First-principles data

We ran HSE06@PBE on triclinic ordered ZnSn0.25Ge0.25Si0.5N2 in No. 1 and found that its calculated bandgap energy is 3.12 eV.

When TiPtSe2Te2 in Pm is calculated with r2SCAN+rVV10, the cell volume per atom is 24.6 Å³ per atom.

When gamma-cobalt(II) orthosilicate is calculated with SevenNet-l3i5 (machine-learned potential), the cell volume per atom is 9.9 Å³ per atom. When Co2SiO4 (Pnma) is measured, the volume is 10.51 Å³/atom (2 K, diffraction).

When monoclinic NiFe in No. 12 is calculated with GGA-PBEsol, the magnetization M is 1.62 μB/atom. In the lab, Fe0.5Ni0.5 (alloy, Fm-3m) shows a saturation moment per atom of 1.56 μB (single crystal, 300 K, disordered, volume magnetization).

When rhombohedral ordered Zr0.5Ti0.5NbN2 in No. 160 ((0001) biaxial strain, ε = -2%) is calculated with PET-OMat-S (machine-learned potential), the elastic strain energy is 8.178 meV atom⁻¹ and the average in-plane stress (tensile positive) is -6.211 GPa.

We ran r²SCAN on tetragonal TiNbCuAl5 in No. 123 ((001) biaxial strain, ε = +2%) and found that its density of states within about 0.2 eV of the Fermi energy is 0.766 states/eV per atom, its elastic strain energy is 10.22 meV atom⁻¹ and its average in-plane stress (tensile positive) is 5.167 GPa.

We ran GGA-PBE on trigonal CoCuSn2 in No. 164 ((11-20) biaxial strain, ε = -1.6%) and found that its cell volume per atom is 18.3 Å³ per atom.

We ran GGA-PBEsol on Fe3Co8Pd in P2/m (+1% biaxial strain in the (010) plane) and found that its a-axis length is 5.052 angstrom, its unit cell dimension b is 3.469 angstrom, its c-axis lattice parameter is 7.982 angstrom, its volumetric mass density is 9.327 g cm⁻³, its mean NN distance is 2.456 angstrom and its d_min(Pd–first shell) is 2.526 angstrom.

We ran HSE06 on a 2D sheet of BAs (boron arsenide) and found that its calculated bandgap energy is 1.18 eV.

When a 2D sheet of TaS2 (tantalum(IV) sulfide) is calculated with r²SCAN, the work function φ is 6.07 eV.

When α-alane ((0001) biaxial strain, ε_∥ = -2.4%, ε_⊥ = 0) is calculated with GGA-PBE, the calculated bandgap energy is 2.40 eV. As measured, unstrained AlH3 (R-3c) has an optical gap of 3.72 eV (powder, UV-vis diffuse reflectance absorption edge).

We ran r²SCAN on orthorhombic CuBiSCl2 in No. 63 and found that its calculated bandgap energy is 0.82 eV. In the lab, it shows a band gap of 1.25 eV (orthorhombic Cmcm, powder, UV-vis-NIR diffuse reflectance).

When rhombohedral Mg2HfSiO6 in No. 146 is calculated with MACE-MPA-0 (machine-learned potential), the cell volume per atom is 10.3 Å³ per atom.

We ran HSE06 on a 2D sheet of GeSb2Te4 (GST124) (+2% in-plane biaxial strain) (remark: doubtful) and found that its electron affinity is 4.54 eV.

We ran r2SCAN+rVV10 on hexagonal ordered W0.75Mo0.25Te2 in No. 187 (remark: doubtful) and found that its hole eff. mass (directional harmonic avg.) is 0.510 m₀.

We ran r²SCAN on Be3MgO4 in I-42m and found that its formation energy is -2.84 eV per atom.

When Na2TaNbO6 in R3 (+1.5% biaxial strain in the (0001) plane) is calculated with PET-OMat-S (machine-learned potential) (remark: without LO-TO splitting), the highest optical phonon frequency at Γ is 748 cm^-1.

We ran PBE+D3(BJ) on monoclinic HfPt2Te6 in No. 12 and found that its volumetric mass density is 9.311 g cm⁻³, its mean NN distance is 2.735 angstrom, its a-axis length is 20.13 angstrom, its unit cell dimension b is 4.010 angstrom, its c-axis lattice parameter is 5.898 angstrom and its β (conventional cell) is 91.32 deg.

When monoclinic HfVO4 in No. 4 (FM state) is calculated with LDA, the magnetization M is 0.17 μB/atom.

We ran GGA-PBEsol on rhombohedral InSc5N6 in No. 155 (remark: doubtful: it includes the strain energy of another functional's geometry) and found that its formation energy is -1.82 eV per atom.

When ilmenite zinc metastannate is calculated with B3LYP, the calculated minimum vertical band gap is 3.650 eV. As measured, it has an optical gap of 3.7 eV (at an unstated temperature, by optical absorption).

We ran GGA-PBE on orthorhombic RhCu in No. 65 (external pressure of 6 GPa) and found that its density of states within about 0.2 eV of the Fermi energy is 1.257 states/eV per atom and its mean magnitude of the group velocity on the Fermi surface is 3.477 10⁵ m/s.

When SnSi5C2Ge4 in Cm (+1.6% uniaxial strain along [100]) is calculated with GGA-PBE, the density of states within about 0.4 eV of the Fermi energy is 0.071 states/eV per atom, the elastic strain energy is 1.864 meV atom⁻¹ and the applied uniaxial stress (σ > 0 for tension) is 2.054 GPa.

We ran GGA-PBEsol on spinel magnesium gallate in No. 227 and found that its calculated minimum vertical band gap is 3.264 eV.

We ran MACE-MPA-0 (machine-learned potential) on rhombohedral Fe2O3 (iron(III) oxide) in No. 167 ((0001) biaxial strain, ε = -4.5%) and found that its elastic strain energy is 40.31 meV atom⁻¹ and its average in-plane stress (tensile positive) is -13.24 GPa.

We ran GGA-PBE on Cd4SnSiO8 in I-4 (+1.5% uniaxial strain along [001], other dimensions held) and found that its calculated bandgap energy is 0.88 eV.

We ran GGA-PBE on orthorhombic TiGeO4 in No. 65 ((100) biaxial strain, ε = -2%) and found that its elastic strain energy is 15.38 meV atom⁻¹ and its average in-plane stress (tensile positive) is -12.09 GPa.

When a 2D sheet of HfSe2 (hafnium diselenide) (in the TiSe2 lattice) is calculated with r²SCAN, the valence band maximum below the vacuum level is 5.25 eV.

When hexagonal Zr4AlC3 in No. 194 is calculated with GGA-PBE, the density of states within about 0.4 eV of the Fermi energy is 0.264 states/eV per atom.

We ran WC on HfZrTiN3 in P3m1 (+1.6% biaxial strain in the (0001) plane, other dimensions held) and found that its calculated bandgap energy is 0.00 eV.

When monoclinic Ti2NbVO8 in No. 12 is calculated with CHGNet 0.3.0 (machine-learned potential), the compression modulus is 185 GPa.

We ran EAM (force field) on FeCoNi2 in Fm-3m (remark: without LO-TO splitting) and found that its highest optical phonon frequency at Γ is 274 cm^-1.